Computed values

| crystal | space group | system | method | remark | work function [eV] | experimental value |
|---|---|---|---|---|---|---|
| (10-10)-oriented Pt2Al3 surface | P-3m1, #164 | film thickness 10.9 Å | rSCAN | - | 4.77 | - |
| (111)-oriented bcc indium surface | - | film thickness 8.8 Å | DFT-r2SCAN | - | 3.98 | In (tetragonal, In type, I4/mmm): work function = 4.08 eV |
| (100)-oriented NbMo2 surface | Fmmm, #69 | film thickness 4.8 Å | DFT-PBE | - | 3.67 | - |
| HfNbN2 | P-3m1 | (11-20) surface, 6.0 Å film | DFT-PBE | - | 3.49 | - |
| (110)-oriented TaNbRu2 surface | P4/mmm, #123 | film thickness 4.3 Å | DFT (LDA) | - | 4.25 | - |
| (001)-oriented HfNbO4 surface | I4_1/a, #88 | film thickness 10.4 Å | WC | - | 3.80 | - |
| CoAuAs2S2 | P21 | (100) surface, 11.8 Å film | DFT-PBEsol | - | 4.71 | - |
| InS | Pnnm | (010) surface, 5.3 Å film | PBE+D3 | - | 4.67 | - |
| (001)-oriented TiNiSi2 surface | Pmmn, #59 | film thickness 14.5 Å | PW91 | - | 3.60 | - |
| PtPdSi2 | Pmn21 | (100) surface, 5.3 Å film | DFT-PBE | - | 4.66 | - |
| In2PAs | - | (11-20)-cut slab, roughly 10 Å in thickness, a {110} face of the cubic parent, outermost indium substituted with antimony | DFT-PBE | - | 4.63 | - |
| (10-10)-oriented AlCu surface | R-3m, #166 | film thickness 5.6 Å | revPBE | - | 4.11 | - |
| B2 AuMg | Pm-3m | (110) surface, 18.4 Å film | DFT-PBEsol | - | 4.14 | - |
| (0001)-oriented hexagonal tungsten disilicide surface | P6_222, #180 | film thickness 13.3 Å | PW91 | - | 4.33 | WSi2 (I4/mmm): work function = 4.7 eV (approximate mid-value of reported values) |
| (100)-oriented MnFe5 surface | C2/m, #12 | film thickness 3.4 Å | DFT-PBEsol | - | 4.46 | - |
| (010)-oriented TaNbAsP surface | Imm2, #44 | film thickness 5.1 Å | DFT-PBE | - | 4.46 | - |
| (11-20)-oriented CoFe surface | P-6m2, #187 | film thickness 4.9 Å | DFT-r2SCAN | doubtful | 4.52 | - |
| cubic NiP2 | Pa-3 | (001) surface, 13.5 Å film | DFT-PBEsol | - | 4.97 | - |
| (110)-oriented ZrTiC2 surface | P4/mmm, #123 | film thickness 9.1 Å | DFT-r2SCAN | - | 4.05 | - |
| (001)-oriented epsilon-FeSi-type nickel monosilicide surface | - | film thickness 6.8 Å | DFT-r2SCAN | - | 4.67 | NiSi (Pnma): work function = 4.82 eV |
| barium pernitride (BaN2) | C2/c, #15 | (010) facet, film thickness 4.4 Å | DFT-PBEsol | - | 1.78 | - |
| (111)-oriented L12 PdCu3 surface | Pm-3m, #221 | film thickness 4.3 Å | DFT-PBE | - | 4.96 | - |
| (100)-oriented WGeSi surface | I4mm, #107 | film thickness 6.5 Å | DFT-PBEsol | - | 4.91 | - |
| (10-10)-oriented HfTa2C3 surface | P-3m1, #164 | film thickness 8.3 Å | DFT-PBE | - | 4.48 | - |
| (110)-oriented SrCu2N2 surface | P2/m, #10 | film thickness 7.5 Å | DFT-r2SCAN | - | 3.40 | - |
| AuAl | - | (001)-cut slab, approximately 12 Å thick | DFT-PBEsol | - | 4.38 | - |
| tungsten mononitride (WN) | - | (11-20)-cut slab, ~7 Å thick, outermost W replaced by Ta | DFT (LDA) | - | 4.67 | - |
| (11-20)-oriented Sn2SeTe surface | R-3m, #166 | film thickness 10.8 Å | DFT-PBEsol | doubtful | 4.36 | - |
| (110)-oriented RuNiCu3 surface | I4mm, #107 | film thickness 3.6 Å | DFT (LDA) | - | 4.94 | - |
| KHg2 | Imma | (110) surface, 10.8 Å film | r2SCAN+D3(BJ) | - | 2.67 | - |
| niobium (Nb) | - | (110) facet, film thickness 14.0 Å | WC | - | 4.92 | work function = 4.63 eV ((110) face) |
| Ni3Si | Pm-3m | (111) surface, 10.1 Å film | DFT-PBEsol | - | 5.10 | - |